Compound  Symmetry  Case  Method  Remark  Result  measured
CClN  #59  at a pressure of 4.5 GPa  rVV10  doubtful  directional harmonic mean hole mass ⟨1/mh*⟩⁻¹ 1.791 mₑ  -
PbAg₂GeS₃Se  #4  -  HSE06  -  theoretical minimum direct band gap 1.961 eV  -
ordered Ga₀.₅Al₀.₅Se  #187  under biaxial strain of -2% in the (0001) plane  DD-r2SCANH  -  onset energy of strong light absorption (abs. coeff. 10/μm) 3.951 eV; reflectance (589 nm) 20.20 %; n at 589 nm 2.633; optical extinction coefficient at a wavelength of 589 nm 0.000; n at 193 nm 2.682; optical extinction coefficient at a wavelength of 193 nm 2.151  -
HgN2  C2/m  -  r2SCAN  -  theoretical VBM–CBM gap 1.41 eV  -
rubidium hexafluoroplatinate(IV)  #164  -  PBEsol  doubtful  electron effective mass m* 3.37 mₑ  -
CoCu₃Ti₃Al  #21  -  PBEsol  -  spin polarisation in the vicinity of the Fermi level 5.47 %; maximum atom-resolved spin moment 0.507 μB  -
ordered Hf₁.₅Zr₃Ti₁.₅FeSe₂  #157  at a pressure of 3 GPa  HSE12+SOC  -  electronic DOS in a window of about ±0.4 eV centered on the Fermi energy 0.411 states/eV per atom  -
PtRhNiAl3  P4mm  -  r2SCAN+rVV10  -  electronic DOS in a window of about ±0.2 eV centered on the Fermi energy 0.336 states/eV per atom  -
Sr₃Zn₄Si₂  #12  at a pressure of 1.5 GPa  PBEsol+D3(BJ)  -  electronic DOS in a window of about ±0.2 eV centered on the Fermi energy 0.456 states/eV per atom  -
C₁₈H₁₆Cl₂N₄Pd  #2  -  HSE06+D3  -  a 7.058 angstrom; unit-cell edge length b 7.829 angstrom; cell parameter along the c axis 9.551 angstrom; crystallographic density Dx 1.776 g/cm3; average nearest-neighbor distance 1.202 angstrom; minimum first-shell coordination distance d_min of Cl 2.300 angstrom  a = 7.166, b = 7.916, c = 9.529 Å (293 K, X-ray diffraction, on the paper's own axes)
Ag₃Hg₂In₃Se₈  #81  -  PET-OMat-S (machine-learned potential)  -  mean atomic volume 29.4 Å3/atom  -
Li₄HfS₄  #121  -  TASK  -  directional harmonic mean hole mass ⟨1/mh*⟩⁻¹ 1.675 mₑ  -